First-principles data

When NiAs-type PdTe (at 3 GPa) is calculated with r2SCAN meta-GGA, the atomic volume is 21.1 Å³ per atom. Measurements on PdTe (P63/mmc) at ambient pressure find a volume of 21.17 Å³/atom (diffraction). When BeZnS2 (P-4m2) (+1% uniaxial strain along [100]) is calculated with GGA-PBEsol, the atomic volume is 16.6 Å³ per atom.